C8H9N3O (P-1): calculated and measured properties

Volume. Measurements give 9.58 Å³/atom (200 K, diffraction). Calculations give 8.97 Å³/atom with r2SCAN+rVV10.